## GdPt (Pnma)
rev-vdW-DF2 results
spin contribution to the Gd magnetic moment: 6.96 Bohr magnetons

## Zr5Sn3 (P6_3/mcm)
optB88-vdW results
V/N: 22.8 Å³/atom

## Li2SiO3 (Cmc2_1)
r2SCAN+D4 results
ΔHf: -2.77 eV atom⁻¹
observed: formation enthalpy = -390 kcal/mol (298 K, crystalline, from the elements)

## BaSnS2 (P2_1/c)
revPBE+D3 results
ΔHf: -1.41 eV atom⁻¹

## NaH3Se2O6 (P2_1/c), based on the r2SCAN crystal structure
G₀W₀@r2SCAN results
computed min. direct gap: 7.48 eV
observed: optical gap = 4.95 eV (α, single crystal, 293 K, optical absorption edge)

## cubic double perovskite Ba2MgWO6
PBEsol results
a-axis length: 8.073 angstrom
observed: a = 8.098 Å

## RhSi (P2_1/c)
PBE results
a-axis length: 4.608 angstrom
cell length c: 5.612 angstrom
unit cell parameter beta: 115.25 °
observed: a = 4.588, b = 4.568, c = 5.535 Å (on the paper's own axes)

## perovskite CaSnO3
LDA results
bulk modulus K: 171 GPa
observed: bulk modulus = 167.2 GPa (powder, ultrasonic interferometry)

## cadmoselite (CdSe), structure from r2SCAN with the rVV10 vdW correction
G₀W₀@r2SCAN, plus r2SCAN's shift by spin-orbit coupling results
computed Eg: 1.70 eV
observed: band gap = 1.8 eV (hexagonal)

## orthorhombic K2SO4
vdW-DF2 results
remark: without LO-TO splitting
highest phonon wavenumber at q = 0 (without LO–TO splitting): 1055 cm^-1
observed: highest zone-centre phonon = 1146 cm⁻¹ (powder, Raman)

## CuCd(SeO3)2 (P2_1/c)
PBE0 results
spin contribution to the Cu magnetic moment: 0.75 Bohr magnetons

## TmPO4 (I4_1/amd)
r2SCAN results
remark: the highest of several in any direction
zone-center LO phonon frequency: 1192 cm^-1

## Cs2PdSe8 (I4_1/acd)
B3LYP results
computed Eg: 2.53 eV

## cubic Mg2Si
r2SCAN+D4 results
stiffness matrix element C33: 130 GPa
stiffness matrix element C44: 51.5 GPa
stiffness matrix element C66: 51.5 GPa
observed: C44 = 46.4 GPa

## ScCu2 (I4/mmm)
LDA results
V/N: 14.0 Å³/atom

## InVO4-III, based on the r2SCAN crystal structure
DD-r2SCANH with spin-orbit coupling results
computed Eg: 5.88 eV

## Ni3Sn-type LaAl3
HSE06+D3 results
ΔHf: -0.51 eV atom⁻¹
observed: formation enthalpy = -176 kJ/mol, or -0.456 eV/atom (powder, direct calorimetry)

## h-LuMnO3 (P6_3cm)
LAK results
V/N: 12.3 Å³/atom
observed: volume = 11.96 Å³/atom (293 K, diffraction)

## Na2Ti3O7 (P2_1/m)
optB88-vdW results
a-axis length: 8.574 angstrom
b lattice parameter: 3.800 angstrom
cell length c: 9.173 angstrom
unit cell parameter beta: 101.80 °

## marcasite CrSb2
BEEF-vdW results
speed of sound for longitudinal waves: 4.05 km s⁻¹
transverse acoustic velocity: 2.44 km s⁻¹
Debye characteristic temperature: 276 K
observed: Debye temperature = 290 K (marcasite/loellingite type, 90 K, calorimetric, maximum of the temperature-dependent Debye temperature)

## Heusler Ni2HfAl
revPBE results
ΔHf: -0.61 eV atom⁻¹
observed: formation enthalpy = -232.8 kJ/mol (high-temperature direct synthesis calorimetry)

## IrS2 (Pnma)
HSEsol results
ΔHf: -0.63 eV atom⁻¹
observed: formation enthalpy = -144.8 kJ/mol, or -0.5003 eV/atom (298 K)

## PrPt (Pnma)
r2SCAN+rVV10 results
ΔHf: -1.18 eV atom⁻¹
observed: PrPt (Cmcm): formation enthalpy = -1.072 eV/atom (298 K, high temperature calorimetry)

## rutile MgF2
r2SCAN+D3 results
remark: the highest polar mode's
ωTO(Γ): 471 cm^-1